First-principles data

Crystal & Space group & System & Method & Remark & Result & measured \\
\hline
Bi2LuLi3 & P-3m1 & - & DFT-PBEsol & - & volume 21.4 Å³ per atom & - \\
YbNiIn2 & Cmcm & -2% uniaxial strain along [010] & DFT (r2SCAN) & - & volume 20.5 Å³ per atom & unstrained YbNiIn2 (Cmcm): volume = 21.08 Å³/atom (diffraction) \\
wolframite indium orthotantalate & - & - & CHGNet 0.3.0+D3(BJ) (machine-learned potential) & - & volume 12.3 Å³ per atom & volume = 11.98 Å³/atom (diffraction) \\
Cu2BaP2 & P4/nmm & - & PET-OMat-S (machine-learned potential) & - & lowest optical phonon at the zone centre (negative if imaginary) 68.44 cm⁻¹ & - \\
Nb8Co & Fmmm & at 4 GPa & hybrid DFT (HSE06) & - & density of states within about 0.2 eV of the Fermi level 0.814 states/eV per atom; spin polarisation near the Fermi level 6.24 %; largest spin moment on one atom 1.868 μB & - \\
Pt2VTa5 & P-4m2 & AFM, alternating (110) planes & DFT-PBEsol & - & density 17.03 g/cm³; mean distance to the nearest neighbour 2.606 Å & - \\
C6H2B2Cl2S4 & P-1 & 2 GPa & DFT (LDA) & doubtful & hole mass (harmonic mean over directions) 0.873 m_e & - \\
CrTa3Zr2 & R-3m & +1.2% uniaxial strain parallel to [1-100] & DFT-PBEsol & - & volume 18.5 Å³ per atom & - \\
RhLa2CaO6 & R-3 & - & DFT (r2SCAN) & - & density of states within about 0.2 eV of the Fermi level 0.493 states/eV per atom; spin polarisation near the Fermi level -99.55 %; largest spin moment on one atom 0.573 μB & - \\
InCuBa2O3S & P4/nmm & [110], [001] shear strain component = +1.5% & MN15 & - & median energy of the optical transitions 9.698 eV & - \\
anatase (titania) & - & [001], [110] shear strain component = +2.25% & DFT-PBEsol & doubtful & hole mass (harmonic mean over directions) 1.411 m_e & unstrained TiO2 (anatase, I41/amd): hole mass = 0.8 m_e \\
Ga4SbAs3 & Cm & -1.5% uniaxial strain parallel to [001] & DFT (r2SCAN) & - & longest distance from Ga to its first shell of neighbours 2.610 Å; mean transverse strain 0.318 % & - \\
GeSn3S5Te3 & P3m1 & - & r2SCAN+D3(BJ) & - & density of states within about 0.4 eV of the Fermi level 0.298 states/eV per atom & - \\
Ca2Pt4AgSb3 & P-4m2 & - & hybrid DFT (HSE06) & - & calculated band gap 0.00 eV & - \\
Mg2Pb4Se5Te & P-3m1 & +1.2% (11-20) biaxial strain & DFT (r2SCAN) & - & volume 27.8 Å³ per atom & - \\
PtCoMnMg & F-43m & constrained to the MgMnRhPt lattice & rMS-RPBEl & - & magnetic moment 1.30 μB per atom & - \\
CdI2-type hafnium(IV) telluride & - & - & DFT (LDA) & without LO-TO splitting & highest zone-center phonon 187 cm⁻¹ & - \\
GaPd3 & P63/mmc & - & hybrid DFT (HSE06) & - & density of states within about 0.2 eV of the Fermi level 0.315 states/eV per atom & - \\
FeMn & P4/mmm & - & DFT-PBEsol & doubtful & density of states within about 0.2 eV of the Fermi level 1.483 states/eV per atom; mean Fermi velocity 3.221 10⁵ m/s; energy relative to the CuPt type structure -16.76 meV/atom & - \\
GaCo3C & Pm-3m & - & DFT-PBEsol & - & formation energy -0.18 eV per atom & - \\
V2AlC MAX phase & P63/mmc & +0.75% biaxial strain in the (10-10) plane & SevenNet-l3i5 (machine-learned potential) & - & volume 12.2 Å³ per atom & - \\
ZrCaSeO6 & P312 & +0.8% (11-20) biaxial strain & PET-OMAD-S+D3(BJ) (machine-learned potential) & - & volume 12.6 Å³ per atom & - \\
LiBi2NbO6 & P21/c & - & DFT-PBEsol & - & bulk modulus 97 GPa & - \\
Pd6InTe & P4/mmm & +2% uniaxial strain parallel to [110] & SevenNet-l3i5 (machine-learned potential) & - & volume 16.9 Å³ per atom & - \\
Al2CuPtTi2 & P-6m2 & -1.6% uniaxial strain parallel to [1-100] & DFT-PBEsol & - & calculated band gap 0.00 eV & - \\
VWNb2O8 & Cmmm & - & r2SCAN+rVV10 & not the ground state & density of states within about 0.4 eV of the Fermi level 0.437 states/eV per atom; spin polarisation near the Fermi level 2.76 % & - \\
MnGe3Te4 & R-3m & - & MACE-MPA-0 (machine-learned potential) & - & formation energy -0.10 eV per atom & - \\
Os2LaGe2 & I4/mmm & - & DFT-PBEsol & - & formation energy -0.43 eV per atom & - \\
GaRe2C & P63/mmc & - & DFT-PBEsol & - & volume 12.3 Å³ per atom & - \\
Ca8Pt & Fm-3m & - & DFT-PBEsol & - & volume 37.5 Å³ per atom & - \\
Ni5Mo & P-62m & - & DFT (r2SCAN) & - & volume 11.2 Å³ per atom & - \\
C30H36Br2N2O4 & P-1 & 1.5 GPa & HSE06+D3(BJ) & - & calculated smallest direct gap 2.759 eV & - \\